Simulation summary

orthorhombic ClHOTi (space group Pmm2, orthorhombic), (001) in-plane biaxial strain of +0.8%
functional: LDA
total magnetic moment per atom: 0.05 μ_B/atom

Gd2SiWO8 (space group I-4), at 8 GPa
functional: GGA-PBEsol
volume per atom: 11.3 A^3/atom

AuSbZr2O6 (space group P4/mmm)
functional: SevenNet-0 (machine-learned potential)
wavenumber of the lowest-lying optical phonon at the Brillouin zone centre (negative if imaginary): -260.6 cm⁻¹

trigonal CoNiRuSi6 (space group P3m1, trigonal), uniaxial strain ε = +1% along [1-100]
functional: GGA-PBEsol
strain averaged over the two transverse directions: -0.349 %

TiPtAl2 (space group Pmc21)
functional: EAM (force field)
compression modulus: 126 GPa

rhombohedral AlFeLa2O6 (space group R-3, rhombohedral), (0001) in-plane biaxial strain of -0.75%
functional: GGA-PBE
remark: not the ground state
strain perpendicular to the (0001) plane: 0.485 %

ScHf2TaO8 (space group I-4), +3% biaxial strain in the (001) plane, other dimensions held
functional: PET-OMat-S (machine-learned potential)
elastic strain energy: 28.92 meV per atom
avg. in-plane stress (+ = tension): 12.81 GPa

trigonal AlGa2N3 (space group P3m1, trigonal), sheared by +4.5% between the [1-100] and [0001] axes
functional: LDA
computed energy band gap: 2.18 eV
experimental value: AlGa2N3 (alloy, P63mc): band gap = 4.09 eV (film, photoluminescence peak)

rhombohedral BaO3Ti
functional: GGA-PBE
directional harmonic mean hole mass ⟨1/m_h*⟩⁻¹: 1.553 m_e

hexagonal O2Si (space group P6222, hexagonal), uniaxial strain ε = -0.5% along [0001]
functional: Vashishta (force field)
remark: without LO-TO splitting
highest optical phonon frequency at Γ: 595 cm⁻¹
experimental value: unstrained O2Si (rutile (stishovite), P42/mnm): highest zone-centre phonon = 967 cm⁻¹ (Raman scattering)

orthorhombic Li2O3Si (space group Cmc21, orthorhombic)
functional: rigid-ion Morse (force field)
compression modulus: 86 GPa

monoclinic CN3Nb4 (space group Cm, monoclinic)
functional: PBE+rVV10L
mean density of states in a window of roughly ±0.4 eV centred on E_F: 0.340 states/eV per atom

Co3Mn (space group Pm-3m), +1% biaxial strain in the (001) plane
functional: GGA-PBE
remark: doubtful
mean density of states in a window of roughly ±0.2 eV centred on E_F: 2.085 states/eV per atom
average band velocity magnitude at E_F: 2.035 10⁵ m/s
elastic strain energy: 2.690 meV per atom
avg. in-plane stress (+ = tension): 4.003 GPa

ZrO2 (space group Pca21)
functional: GGA-PBE
remark: doubtful
volume per atom: 11.6 A^3/atom
experimental value: volume = 11.28 Å³/atom (diffraction)

SeTeW, sheet
functional: GGA-PBEsol
wavenumber of the lowest-lying optical phonon at the Brillouin zone centre (negative if imaginary): 138.5 cm⁻¹

rhombohedral Co3Ga3MnPb (space group R3, rhombohedral)
functional: MACE-MPA-0 (machine-learned potential)
remark: doubtful: it relaxed to a cell whose proportions differ from the given one's by over 8%
E_form: 0.00 eV atom⁻¹

Au2GaAlO4 (space group P-3m1), on the lattice of In2GaAlO4
functional: GGA-PBE
average nearest-neighbor distance ⟨d_NN⟩: 2.071 Å
average of the 2 shortest interatomic distances from the Au site: 2.261 Å

orthorhombic CdClCsI2 (space group Pmmm, orthorhombic), (010) in-plane biaxial strain of +1%
functional: HSE06@PBE
computed lowest direct bandgap: 2.620 eV

Rb2KFeF5 (space group P4/mbm)
functional: PBE+U
total magnetic moment per atom: 0.44 μ_B/atom

hexagonal AlO6Sc2Y (space group P-6m2, hexagonal)
functional: GGA-PBEsol
volume per atom: 12.1 A^3/atom

trigonal AsGa3N2 (space group P3m1, trigonal), (0001)-plane biaxial strain: +1%, cell clamped out of plane
functional: WC
mean density of states in a window of roughly ±0.2 eV centred on E_F: 0.113 states/eV per atom

GeSSe, sheet, using the HfSSe cell parameters
functional: optB88-vdW
remark: doubtful
IP: 6.70 eV

hexagonal BBaF2GaO3 (space group P63/m, hexagonal)
functional: GGA-PBEsol
volume per atom: 12.2 A^3/atom
experimental value: volume = 12.54 Å³/atom (diffraction)

orthorhombic CoFe2Pd (space group Pmmm, orthorhombic)
functional: GGA-PBEsol
total magnetic moment per atom: 1.86 μ_B/atom